hexagonal GaTe (P63/mmc) | revPBE+D3(BJ) | V/N: 30 Å³/atom; vs experimental value: GaTe (C2/m): volume 29.94 Å³/atom (diffraction)
Ta₃AlC₂ MAX phase, under uniaxial strain of +1% in the [11̄00] direction | PBE | calculated electronic band gap: 0.0 eV
MgZnO2 (R3m), -0.8% biaxial strain in the (0001) plane | PBE | V/N: 12 Å³/atom
Pd3AuBiSn (P3m1) | MACE-MPA-0 (machine-learned potential) | softest optical mode frequency at q = 0 (negative if unstable): 40.41 cm^-1
hexagonal-diamond Ge, under uniaxial strain of -1.5% in the [112̄0] direction | PBE | V/N: 24 Å³/atom; vs experimental value: unstrained Ge (Fd-3m): volume 22.63 Å³/atom (298 K, diffraction)
CuFePt₂F₁₂ (P1̄, triclinic) | HSEsol | calculated electronic band gap: 0.0 eV
LiInO₂ (R3̄m, rhombohedral), under uniaxial strain of -1.5% in the [0001] direction | HSE06@PBE | calculated electronic band gap: 3.9 eV; vs experimental value: unstrained LiInO2 (tetragonal, I41/amd): band gap 4.0 eV (powder, UV-vis diffuse reflectance)
PtAuNi2Si4 (Pm) | SevenNet-0 (machine-learned potential) | softest optical mode frequency at q = 0 (negative if unstable): 44.03 cm^-1
B20 RuGe, (111) biaxial strain, ε = -2% | SevenNet-0 (machine-learned potential) | energy relative to the unstrained structure: 5.757 meV/atom | average in-plane normal stress (+ tensile, − compressive): -3.346 GPa
KLaCd2O4 (P4/mmm) | SevenNet-0 (machine-learned potential) | B0: 50 GPa
delta′-NbN (P6₃/mmc, hexagonal), (0001) biaxial strain, ε = +2.4% | PBEsol | density of electronic states g(E) within roughly 0.2 eV on either side of the Fermi level: 0.247 states/eV per atom | ⟨vF⟩: 4.799 10⁵ m/s | energy relative to the unstrained structure: 26.15 meV/atom | average in-plane normal stress (+ tensile, − compressive): 16.19 GPa
WMo3S8 (P-6m2) | LDA | directionally averaged hole effective mass (harmonic mean): 0.779 m_e